DFT results

Task: estimate the r2SCAN result for MgI$_2$O$_8$ [#2].
Answer: net magnetic moment μ 0.00 Bohr magnetons per atom

Task: estimate the PBE result for KGeF$_5$ [#194].
Answer: average volume per atom 32.0 Å³/atom

Task: estimate the PBE result for samarium(II) sulfide [#225] (spin-unpolarized).
Answer: average volume per atom 22.7 Å³/atom
Experimentally, SmS (Fm-3m) has a volume of 23.15 Å³/atom (diffraction).

Q: What does PBE give for FeB-type hafnium monosilicide?
A: The shear modulus μ is 94.2 GPa and the Young's modulus of elasticity is 234 GPa.

Q: What does PBE give for ThBe$_2$C$_2$ [#70]?
A: The ΔE$_f$ is -0.12 eV atom⁻¹.

Q: What does PBE give for Ti$_3$Ga [#223]?
A: The ΔE$_f$ is -0.31 eV atom⁻¹.

Task: estimate the r2SCAN result for V3Ni3Sb2Te [P3m1].
Answer: ΔE$_f$ -0.18 eV atom⁻¹

Task: estimate the r2SCAN+U result for Fe$_2$O(AsO$_4$) [#15].
Answer: calculated density 4.59 g/cm^3 and energy above the lowest-energy combination of other phases 29 meV/atom

Q: What does r2SCANh give for K$_3$Na(NO$_3$)$_4$ [#148]?
A: The net magnetic moment μ is 0.00 Bohr magnetons per atom.

Q: What does r2SCAN+U give for lithium chromite [#36]?
A: The average volume per atom is 8.8 Å³/atom.
In the lab, LiCrO2 (R-3m) shows a volume of 8.76 Å³/atom (diffraction).

Task: estimate the HSE06 result for Sr$_2$CuO$_2$F$_2$ [#64] (remark: from a coarse k-mesh).
Answer: mean AM spin splitting at the HSE06 level 0.002 eV

Q: What does r2SCAN give for PbEuTi2O6 [Cmmm]?
A: The ΔE$_f$ is -2.99 eV atom⁻¹.

Q: What does PBE give for NdMgZn2 [Fm-3m]?
A: The average volume per atom is 21.3 Å³/atom.

Task: estimate the r2SCAN+rVV10 result for CuZnMnVSe$_4$ [#82].
Answer: net magnetic moment μ 0.88 Bohr magnetons per atom

Task: estimate the HSE06 result for KNaSi$_8$ [#10].
Answer: calculated energy band gap 0.31 eV

Task: estimate the r2SCAN+rVV10 result for Mn$_5$FeGa$_2$ [#115].
Answer: net magnetic moment μ 0.36 Bohr magnetons per atom